DFT results

MgMn5O8 (space group I-4m2), Fe substituting for Mn (site 1 of 2), 1 in 10 by HSE06 (remark: not the ground state; doubtful) => calculated largest gap near E_F 1.616 eV
CaCuLaSe2Te (space group Cmcm, no. 63), Cu-site Pb, substitution level 1/6 by HSE06 => calculated largest gap near E_F 1.032 eV, calculated E_LUMO − E_HOMO 0.000 eV
HgS2SeZn2 (space group P3m1, no. 156), Hg-site Al, substitution level 1/4 by HSE06 => calculated largest gap near E_F 1.738 eV, calculated E_LUMO − E_HOMO 0.000 eV
B1 GaN, Ga-site Nb, substitution level 1/27 by PBEsol0 (remark: doubtful: the moment doesn't fit the electron count, so bands are partly filled on this k-mesh) => calculated largest gap near E_F 2.079 eV, calculated E_LUMO − E_HOMO 0.000 eV, net μ_spin per cell 1.25 μB, largest on-site spin moment 0.693 μB; vs measured: undoped GaN (wurtzite, P63mc): band gap = 3.4 eV (optical)
hexagonal GeSb4Te7 (space group P-3m1), Na substituting for Sb (site 2 of 2), 1 in 16 by HSE06 => calculated largest gap near E_F 0.428 eV, calculated E_LUMO − E_HOMO 0.000 eV; vs measured: GeSb4Te7 (amorphous): optical gap = 0.5 eV (film, optical transmission)
BaGeLi2O4 (space group I-42m, no. 121), Ge-site Ga, 25% Ga-doped by HSE06 => calculated largest gap near E_F 4.791 eV, calculated E_LUMO − E_HOMO 0.000 eV, net μ_spin per cell 1 μB, largest on-site spin moment 0.203 μB
Ca2CoO6Te (space group P2_1/c, no. 14) by HSE06 => calculated largest gap near E_F 3.303 eV, calculated E_LUMO − E_HOMO 3.303 eV, largest on-site spin moment 2.698 μB; vs measured: ordered moment = 2.37 μB (for Co, 2.2 K, neutron powder diffraction)
HgMgTe2 (space group C2/c, no. 15), Mg-site Al, 25% Al-doped by r2SCAN+SOC => calculated largest gap near E_F 0.613 eV, calculated E_LUMO − E_HOMO 0.000 eV
AsCl6K2Tl (space group R3, no. 146), neutral Tl self-interstitial, supercell size: 30 atoms by HSE06 (remark: doubtful: the run may have ended in a false, metastable or unconverged electronic or spin state) => calculated largest gap near E_F 2.171 eV, calculated E_LUMO − E_HOMO 0.548 eV
I4Po (space group C2/c, no. 15) by HSE06+D3(BJ) => calculated largest gap near E_F 2.317 eV, calculated E_LUMO − E_HOMO 2.317 eV
Ba3NiO4 (space group R-3c, no. 167), O-site N (next to 6 Ba), substitution level 1/16 by HSE06 => calculated largest gap near E_F 1.671 eV, calculated E_LUMO − E_HOMO 1.671 eV, net μ_spin per cell 9 μB, largest on-site spin moment 1.529 μB
ZrSn2Se6, P substituting for Se in a sheet, 1 in 24 by HSE06 => calculated largest gap near E_F 0.692 eV, calculated E_LUMO − E_HOMO 0.000 eV
Lu2Si2O7 (space group C2/m), Re substituting for Si, 1 in 6 by r2SCAN => calculated largest gap near E_F 2.777 eV, calculated E_LUMO − E_HOMO 1.030 eV; vs measured: undoped Lu2Si2O7 (C2/m): optical gap = 7.15 eV (10 K, exciton peak in synchrotron VUV luminescence excitation)
CaInGaF6 (space group P312) by HSE06 => calculated largest gap near E_F 5.112 eV, calculated E_LUMO − E_HOMO 5.112 eV
Sb4SiTe7 (space group P-3m1, no. 164), Sb-site Ge (site 1 of 2), substitution level 1/12 by HSE06 => calculated largest gap near E_F 0.347 eV, calculated E_LUMO − E_HOMO 0.000 eV
MgO4SnZn (space group Cm, no. 8), O-site F (site 5 of 6), substitution level 1/16 by HSE06 (remark: doubtful) => calculated largest gap near E_F 1.158 eV
Cs3Li3As2 (space group R-3m), S substituting for As, 1 in 8 by r2SCAN => calculated largest gap near E_F 1.532 eV, calculated E_LUMO − E_HOMO 0.000 eV
alpha-Ga4GeO8 (space group C2/m) by RS-DDH => calculated largest gap near E_F 5.230 eV, calculated E_LUMO − E_HOMO 5.230 eV
Bi2Sb2SeTe5 (space group C2/m, no. 12) by r2SCAN0 => calculated largest gap near E_F 0.934 eV, calculated E_LUMO − E_HOMO 0.934 eV
RbSnCl3 (space group R-3), Tl substituting for Sn, 25% Tl by DD-r2SCANH (remark: doubtful) => calculated largest gap near E_F 2.585 eV
wolframite-type MgMoO4, O-site P (next to 1 Mg and 2 Mo), 12.5% P-doped by TPSSh => calculated largest gap near E_F 0.984 eV, calculated E_LUMO − E_HOMO 0.763 eV, net μ_spin per cell 1 μB, largest on-site spin moment 0.754 μB; vs measured: MgMoO4 (C2/m): optical gap = 4.97 eV (the energy at which the edge's Urbach tails converge, from 100 to 500 K, by optical absorption, on a single crystal)
Cl2I2Zr (space group P2/c, no. 13), Cl-site Br, substitution level 1/12 by HSE06+D3(BJ) => calculated largest gap near E_F 3.037 eV, calculated E_LUMO − E_HOMO 3.037 eV
Br4Cl2Rb2Te (space group I4/m, no. 87), Te-site S, substitution level 1/4 by r2SCAN => calculated largest gap near E_F 1.753 eV, calculated E_LUMO − E_HOMO 1.753 eV
CdCu2SSe3Sn (space group Cm, no. 8), Se-site I (site 2 of 2), substitution level 1/12 by r2SCAN => calculated largest gap near E_F 0.312 eV, calculated E_LUMO − E_HOMO 0.000 eV